Calculated properties

HSE06+D3 gives rhombohedral SbI$_3$ (space group R$\bar{3}$, rhombohedral) a V/N of 38.7 Å³ per atom. In experiments on SbI3 (R-3), the volume is 42.20 Å³/atom (diffraction).